DFT results

monoclinic BaHg2Se7Si2 [Pc], +3% biaxial strain parallel to (001), zero out-of-plane strain / DFT (PBE) / calculated bandgap energy 1.1 eV
cubic RuSe2 [Pa-3] / DFT-LDA (remark: doubtful: the gap is so narrow that the bands may be crossed or inverted) / calculated bandgap energy 0.1 eV; vs measured: optical gap = 1.0 eV (298 K)
cubic Al3GaN4 [P-43m], -1% (001) biaxial strain / HSE06@PBE / calculated bandgap energy 4.6 eV; vs measured: Al0.75Ga0.25N (alloy, wurtzite, P63mc): band gap = 5.25 eV (film, 300 K, deep-UV photoluminescence)
WMoS4 [P-6m2] / GW (G0W0 from PBE) / calculated bandgap energy 1.2 eV; vs measured: WMoS4 (alloy, P63/mmc): band gap = 1.4 eV (photoluminescence at ambient conditions)
tetragonal InP2Ti [P4/mmm], at the lattice parameters of ScInP2 / r2SCAN meta-GGA / calculated bandgap energy 0.0 eV
orthorhombic AlO4Sb [C2221], P = 1.5 GPa / HSE06@PBE / calculated bandgap energy 4.4 eV
trigonal AlC2Nb [P3m1], at the lattice parameters of NbSiC2 / r2SCAN meta-GGA / calculated bandgap energy 0.5 eV
CaPbSn2O6 [Pmm2] / r2SCAN meta-GGA / calculated bandgap energy 2.2 eV
orthorhombic GeO4Sn [Cmmm], uniaxially strained by +3% along [010] / GW (G0W0 from PBE) / calculated bandgap energy 2.4 eV
tetragonal Ag2HgSiTe4 [I-42m] / DFT (PBEsol) / calculated bandgap energy 0.0 eV
rocksalt ClLi, +1.6% (110) biaxial strain / rSCAN / calculated bandgap energy 7.0 eV; vs measured: unstrained ClLi (Fm-3m): band gap = 9.4 eV
AlBP2 [P3m1] / SCAN / calculated bandgap energy 0.8 eV
monoclinic Ge2N8Si2SnZr [Pm], -3% (010) biaxial strain / r²SCANh / calculated bandgap energy 3.0 eV
rocksalt NSc [Fm-3m], -3.6% uniaxial deformation along [110], cell otherwise fixed / RPBE / calculated bandgap energy 0.0 eV; vs measured: unstrained NSc (Fm-3m): band gap = 0.9 eV
ThGa2 [I41/amd], -0.8% biaxial strain in the (001) plane / HSEsol / calculated bandgap energy 0.0 eV; vs measured: unstrained ThGa2 (Cc type, tetragonal, I41/amd): band gap = 0 eV (a metal, no gap)
orthorhombic Ca3Ga8 [Immm], -1% (001) biaxial strain / r2SCAN meta-GGA / calculated bandgap energy 0.0 eV
trigonal CuPt [P3m1] / DFT-LDA / calculated bandgap energy 0.0 eV
tetragonal Ba3O9Sn2Ti [P4/mmm], +0.8% (100) biaxial strain / r2SCAN meta-GGA / calculated bandgap energy 2.0 eV
orthorhombic Al2N4ScY [Pmm2], -2% (001) biaxial strain / DFT-LDA / calculated bandgap energy 0.6 eV
trigonal Al5In3N8 [P3m1] / HSE06 hybrid DFT / calculated bandgap energy 1.5 eV
6H-SiC [P63mc] / r2SCAN meta-GGA / calculated bandgap energy 2.4 eV; vs measured: band gap = 3.05 eV (6H, approximate)
Cu6SnMoS8 [Pm], -1% biaxial strain in the (001) plane / DFT (PBEsol) (remark: doubtful: the gap is so narrow that the bands may be crossed or inverted) / calculated bandgap energy 0.1 eV
orthorhombic AlB2N3 [Fmm2] / DFT-LDA / calculated bandgap energy 2.1 eV
monoclinic Nb2O8TiV [Cm] / HSE06 hybrid DFT / calculated bandgap energy 0.0 eV